SrCu4Sn2 (I4/mcm): calculated and measured properties

Lattice constant c
- expt.: 7.799 Å (single crystal, diffraction)
- calculated, GGA-PBEsol: 7.728 Å
- calculated, r²SCAN: 7.737 Å

Lattice constant a
- expt.: 8.176 Å (single crystal, diffraction)
- calculated, r²SCAN: 8.153 Å
- calculated, GGA-PBEsol: 8.07 Å